Simulation summary

crystal; symmetry; system; expt.; theory; remark; result
tetragonal YPd₂Si₂; I4/mmm; -; -; PBE; -; mean density of states in a window of roughly ±0.2 eV centred on EF 0.496 states/eV per atom
alpha-Sn; Fd3̄m; ε_biax = +4.5% in the (001) plane, all other strains zero; -; rSCAN; -; mean density of states in a window of roughly ±0.2 eV centred on EF 0.073 states/eV per atom
A15 V₃Rh; -; -; -; vdW-DF-C09; -; mean density of states in a window of roughly ±0.2 eV centred on EF 0.795 states/eV per atom
body-centered cubic W; -; -; "plasma energy = 6.2 eV (295 K, Drude fit); W (Im-3m): product of resistivity and mean free path = 10.1 10⁻¹⁶ Ω m² (film, by Fuchs' model, Fuchs-Sondheimer fit of resistivity against thickness)"; PBE; -; "mean density of states in a window of roughly ±0.2 eV centred on EF 0.458 states/eV per atom; ⟨vF⟩ 8.263 10⁵ m/s; orientationally averaged unscreened plasma frequency 7.780 eV; orientation-averaged ρλ product 7.961 10⁻¹⁶ Ω m²"
α-Pt₂Si; -; -; -; r2SCAN+SOC; -; "mean density of states in a window of roughly ±0.2 eV centred on EF 0.254 states/eV per atom; ⟨vF⟩ 9.906 10⁵ m/s"
PtCu3; Pm-3m; +2.4% uniaxial strain along [001]; -; PBEsol; -; "mean density of states in a window of roughly ±0.2 eV centred on EF 0.453 states/eV per atom; ⟨vF⟩ 5.093 10⁵ m/s; orientationally averaged unscreened plasma frequency 6.607 eV; free-carrier plasma energy in the ab plane 6.676 eV; intraband plasma frequency ωp (E ∥ c) 6.467 eV; orientation-averaged ρλ product 8.504 10⁻¹⁶ Ω m²"
hexagonal ordered Hf₀.₅Zr₀.₅C; P6̄m2; -; -; r²SCAN; -; mean density of states in a window of roughly ±0.2 eV centred on EF 0.080 states/eV per atom
tetragonal RuAl; P4/mmm; at the lattice parameters of RuIr; -; r²SCAN; -; "mean density of states in a window of roughly ±0.2 eV centred on EF 1.095 states/eV per atom; orientationally averaged unscreened plasma frequency 7.699 eV; free-carrier plasma energy in the ab plane 7.919 eV; intraband plasma frequency ωp (E ∥ c) 7.237 eV; orientation-averaged ρλ product 4.937 10⁻¹⁶ Ω m²; ab-plane ρ × λ 4.604 10⁻¹⁶ Ω m²"
D019 Ti3In; P63/mmc; -; -; r2SCAN+SOC; doubtful; mean density of states in a window of roughly ±0.2 eV centred on EF 0.762 states/eV per atom
delta-TiN; -; biaxially strained by -0.5% in the (110) plane; unstrained TiN (Fm-3m): plasma energy = 7 eV; PBEsol; -; "mean density of states in a window of roughly ±0.2 eV centred on EF 0.400 states/eV per atom; ⟨vF⟩ 7.344 10⁵ m/s; orientationally averaged unscreened plasma frequency 7.965 eV; orientation-averaged ρλ product 5.932 10⁻¹⁶ Ω m²; strain energy 0.878 meV per atom; average of the two in-plane principal stresses (tension taken as positive) -3.122 GPa"
RuCu2Al; Fm-3m; on the lattice of ZrCu2Al; -; PBE; -; "mean density of states in a window of roughly ±0.2 eV centred on EF 0.729 states/eV per atom; ⟨vF⟩ 3.314 10⁵ m/s"
NiMo; Pm-3m; -; -; optB88-vdW; -; mean density of states in a window of roughly ±0.2 eV centred on EF 1.581 states/eV per atom
hcp Mg; P6₃/mmc; -; -; LDA; -; "mean density of states in a window of roughly ±0.2 eV centred on EF 0.357 states/eV per atom; ⟨vF⟩ 10.76 10⁵ m/s"
tetragonal ordered Hf₀.₂₅Zr₀.₂₅Ti₀.₅N; P4/mmm; -; -; TPSS; -; mean density of states in a window of roughly ±0.2 eV centred on EF 0.411 states/eV per atom
BP; P63/mmc; -; -; PBE+D3; -; "mean density of states in a window of roughly ±0.2 eV centred on EF 0.258 states/eV per atom; ⟨vF⟩ 10.54 10⁵ m/s; energy relative to wurtzite 1199 meV per atom"
CaF2-type NiSi₂; -; sheared by +4.5% between the [001] and [110] axes; unstrained NiSi2 (Fm-3m): plasma energy = 4.6 eV; PBEsol; -; "mean density of states in a window of roughly ±0.2 eV centred on EF 0.303 states/eV per atom; ⟨vF⟩ 6.255 10⁵ m/s; orientationally averaged unscreened plasma frequency 5.604 eV; orientation-averaged ρλ product 12.32 10⁻¹⁶ Ω m²; strain energy 6.379 meV per atom; τ_shear 3.593 GPa"